(10-10)-oriented AlSc2N3 surface (P-3m1), 13.4 Å film
functional: PET-MAD-S 1.6 (machine-learned potential)
surface formation energy: 3.48 J m⁻²

argutite (GeO2), (100) face, 13.3 Å film
functional: HSE06@PBE
electron affinity (EA): 5.98 eV

Sn2AuCoHf2 (R3m), Va_{Hf}^{0} defect (10-fold site), 24-atom cell
functional: GGA-PBE
remark: doubtful: the moment doesn't fit the electron count, so bands are partly filled on this k-mesh
theoretical maximum gap around the Fermi energy: 0.630 eV
theoretical gap between the highest occupied and lowest unoccupied levels: 0.000 eV

ordered AlSe0.75S0.25 (P3m1), Se_{S}^{0} defect, 32-atom cell
functional: r2SCAN+D3(BJ)
average displacement of first-nearest-neighbor atoms away from the defect site: 0.047 Å
greatest distance moved by any host atom: 0.047 Å

(100)-oriented MnCoCTe surface (Pmn21), 8.8 Å film
functional: r²SCAN
theoretical band gap Eg: 0.00 eV

ordered InAs0.5Sb0.5 (P3m1)
functional: GGA-PBEsol
lattice parameter a: 4.450 Å
c-axis lattice parameter: 7.324 Å

HgCd5S6 (Pm)
functional: rev-vdW-DF2
V/N: 26.1 Å3/atom

ordered Ga0.6In0.4As0.2Sb0.8 (Cm)
functional: PET-OMat-S (machine-learned potential)
V/N: 31.1 Å3/atom

Ge4STe3 (Pm), neutral Ge vacancy (site 3 of 4), 32-atom cell, from the pure elements
functional: GGA-PBEsol
formation energy E_f: 0.56 eV

AgP2SbSe6 (C2)
functional: r2SCAN+D3(BJ)
conduction-band effective mass: 0.66 m_0

(110)-oriented NbP surface (I41md), 4.7 Å film
functional: GGA-PBE
remark: doubtful: it includes the strain energy of another functional's geometry
surface formation energy: 2.00 J m⁻²

(010)-oriented SrSiN2 surface (P21/c), 3.6 Å film
functional: HSE06@PBE
theoretical minimum direct band gap: 2.568 eV
measured: bulk SrSiN2 (P21/c): optical gap = 4.2 eV (roughly, at an unstated temperature)

ordered Ga0.75Al0.25As (Cm), Ga_{Al}^{0} defect, 32-atom cell, from the pure elements
functional: PBE+D3(BJ)
remark: doubtful: it includes the strain energy of another functional's geometry
formation energy E_f: 0.25 eV

PdNi (R-3m)
functional: GGA-PBE
average DOS within approximately ±0.2 eV of the Fermi level: 1.639 states/eV per atom
average vF: 2.797 10⁵ m/s
near-EF spin polarization: -79.24 %
maximum local spin moment: 0.873 μ_B

Te3SeO12 (P-1)
functional: MACE-MPA-0+D3(BJ) (machine-learned potential)
B0: 120 GPa

Si2N2O, thin (110)-oriented layer, about 9 Å thick, with As for the outermost N
functional: HSE06@PBE
theoretical band gap Eg: 1.50 eV